{"compound": "β-AuCd", "system": "+1.6% biaxial strain in the (001) plane", "method": "revPBE", "calculated band gap Eg [eV]": 0.0}
{"compound": "ordered Hf0.75Zr0.25O2", "space_group": "No. 111", "system": "-2% uniaxial strain along [001]", "method": "LDA", "calculated band gap Eg [eV]": 4.1}
{"compound": "ordered Cs0.5Na0.5F", "space_group": "No. 166", "system": "+1.5% biaxial strain in the (0001) plane, other dimensions held", "method": "PBE", "lowest zone-center optical phonon frequency (negative if imaginary) [cm⁻¹]": 56.83, "average high-frequency dielectric constant": 2.207, "polarization-averaged long-wavelength refractive index": 1.486, "birefringence (ne − no)": -0.024}
{"compound": "RuFeS4", "space_group": "P2/m", "system": "+0.5% biaxial strain in the (010) plane", "method": "PBEsol", "remark": "doubtful", "average high-frequency dielectric constant": 19.52, "polarization-averaged long-wavelength refractive index": 4.418}
{"compound": "Al1 Bi1 Fe2 O6", "space_group": "No. 146", "system": "+1.5% uniaxial strain along [0001]", "method": "PBE", "magnetization M [Bohr magnetons per atom]": 0.0}
{"compound": "NiO", "space_group": "R-3m", "system": "+3% biaxial strain in the (0001) plane", "method": "PBE", "average volume per atom [Å3/atom]": 9, "experiment": "unstrained NiO (Fm-3m): volume = 9.11 Å³/atom (diffraction)"}
{"compound": "Cs2CuBiF6", "space_group": "P4/mmm", "method": "PET-MAD-S 1.6 (machine-learned potential)", "GH [GPa]": 20.70, "Young's modulus (Voigt–Reuss–Hill average) [GPa]": 52.17, "single-crystal elastic constant C11 [GPa]": 116.4, "single-crystal elastic constant C12 [GPa]": 30.82, "single-crystal elastic constant C13 [GPa]": 21.81, "single-crystal elastic constant C33 [GPa]": 27.50}
{"compound": "Ni", "space_group": "Fm-3m", "method": "PBE", "DOS near EF (about ±0.2 eV) [states/eV per atom]": 1.695, "Fermi velocity averaged over the Fermi surface [10⁵ m/s]": 2.777, "spin polarisation near the Fermi level [%]": -79.80, "GH [GPa]": 92.83, "Young's modulus (Voigt–Reuss–Hill average) [GPa]": 240.4, "single-crystal elastic constant C11 [GPa]": 273.4, "experiment": "shear modulus = 77 GPa (approximate), Young's modulus = 214 GPa (293 K), C11 = 250 GPa (single crystal, 298 K, demagnetised)"}
{"compound": "Al4 Bi1 Sb3", "space_group": "No. 115", "system": "on the lattice of Ga4Sb3Bi", "method": "r2SCAN", "calculated band gap Eg [eV]": 1.3}
{"compound": "wurtzite aluminum phosphide", "space_group": "No. 186", "system": "-3.6% biaxial strain in the (11-20) plane", "method": "LDA", "reciprocal of the direction-averaged inverse hole effective mass [m0]": 0.807, "ΔE vs. the undeformed cell [meV atom⁻¹]": 27.95, "mean in-plane stress (negative in compression) [GPa]": -5.990}
{"compound": "SrCaF4", "space_group": "R-3m", "method": "PBE", "average volume per atom [Å3/atom]": 15}
{"compound": "Cu1 Ni1 Ru2", "space_group": "No. 166", "method": "PBEsol", "average volume per atom [Å3/atom]": 12}
{"compound": "fluorite ceria", "system": "+4.5% uniaxial strain along [111]", "method": "PBE", "lowest zone-center optical phonon frequency (negative if imaginary) [cm⁻¹]": 232.4, "average high-frequency dielectric constant": 7.918, "polarization-averaged long-wavelength refractive index": 2.814, "experiment": "unstrained CeO2 (fluorite, Fm-3m): electronic permittivity = 5.31, refractive index = 2.2 (infrared)"}
{"compound": "Ag1 As4 Cu3 S4", "space_group": "No. 6", "method": "PBEsol", "lattice parameter along the a axis [Å]": 5.494, "unit-cell edge length b [Å]": 3.794, "unit-cell edge length c [Å]": 11.45, "mass density [g/cm^3]": 5.056, "mean NN distance [Å]": 2.285, "conventional unit cell angle β [°]": 90.31}
{"compound": "WMo2VS8", "space_group": "P3m1", "system": "+2% uniaxial strain along [11-20]", "method": "PBE+D3(BJ)", "calculated band gap Eg [eV]": 0.0}
{"compound": "Fe3 Ni3 Se8", "space_group": "No. 12", "system": "-4.5% biaxial strain in the (001) plane", "method": "rev-vdW-DF2", "magnetization M [Bohr magnetons per atom]": 0.1}
{"compound": "Ca4InBi", "space_group": "P4mm", "method": "PET-MAD-S 1.6 (machine-learned potential)", "K0 [GPa]": 29}
{"compound": "Au1 Pd1", "space_group": "No. 139", "method": "PBE", "calculated band gap Eg [eV]": 0.0}
{"compound": "Ge1 Pb1 Sn1 Te4", "system": "two-dimensional crystal, +0.8% biaxial strain in its plane", "method": "PBEsol", "calculated band gap Eg [eV]": 0.0}
{"compound": "As1 Bi1 O6 Sr2", "space_group": "No. 87", "method": "PBE", "CBM effective mass [m0]": 0.44}
{"compound": "Au4 Ru1", "space_group": "No. 166", "system": "+0.75% biaxial strain in the (0001) plane", "method": "PBE", "out-of-plane strain ε⊥ for the (0001) orientation [%]": -0.891}
{"compound": "Be1 Mg2 S2 Se1", "space_group": "No. 156", "method": "PBE", "reciprocal of the direction-averaged inverse hole effective mass [m0]": 0.578}
{"compound": "manganese phosphorus trisulfide", "space_group": "No. 12", "system": "+1% biaxial strain in the (001) plane", "method": "rev-vdW-DF2", "average volume per atom [Å3/atom]": 20}
{"compound": "Ni3 Pd1", "space_group": "No. 65", "system": "-3.6% biaxial strain in the (100) plane", "method": "revPBE", "calculated band gap Eg [eV]": 0.0}
{"compound": "O6 Ru1 Sr2 Ti1", "space_group": "No. 123", "method": "PBEsol", "remark": "doubtful", "magnetization M [Bohr magnetons per atom]": 0.1}
{"compound": "ordered Sn0.375Si0.625", "space_group": "No. 215", "method": "PBE", "single-crystal elastic constant C44 [GPa]": 50.93, "Poisson's ratio νH in the Hill approximation": 0.227, "HV (empirical estimate) [GPa]": 6.275, "isotropic aggregate VP [km/s]": 5.427, "transverse acoustic velocity vT in polycrystalline form [km/s]": 3.226, "Debye temperature from elastic constants [K]": 359.8}
{"compound": "rock-salt niobium carbide", "system": "at 4.5 GPa", "method": "PBEsol", "average volume per atom [Å3/atom]": 11, "experiment": "NbC (Fm-3m) at ambient pressure: volume = 11.16 Å³/atom (diffraction)"}
{"compound": "O8 Si1 Ti1 Zr2", "space_group": "No. 119", "method": "SevenNet-l3i5 (machine-learned potential)", "average volume per atom [Å3/atom]": 12}
{"compound": "LuAl3O6", "space_group": "R3", "method": "mBJ", "CBM effective mass [m0]": 0.42}
{"compound": "Ca1 N2 Ti1", "space_group": "No. 187", "method": "PBE", "mass density [g/cm^3]": 3.472, "mean NN distance [Å]": 2.188, "lattice parameter along the a axis [Å]": 3.791, "unit-cell edge length c [Å]": 4.457, "average nearest-neighbor distance at the 5-coordinate Ca site [Å]": 2.204}
{"compound": "nickel selenide", "space_group": "No. 225", "method": "PBEsol", "mass density [g/cm^3]": 7.756, "mean NN distance [Å]": 2.452, "lattice parameter along the a axis [Å]": 4.903, "average nearest-neighbor distance at the 6-coordinate Se site [Å]": 2.452, "experiment": "NiSe (phase not stated): density = 7.2 g/cm³ (300 K)"}
{"compound": "clausthalite (lead selenide)", "system": "started as R3m", "method": "MACE-MPA-0 (machine-learned potential)", "remark": "doubtful: it includes the strain energy of another functional's geometry", "enthalpy of formation [eV atom⁻¹]": -0.6, "experiment": "formation enthalpy = -0.544 eV/atom (298 K, hot-zone calorimetry)"}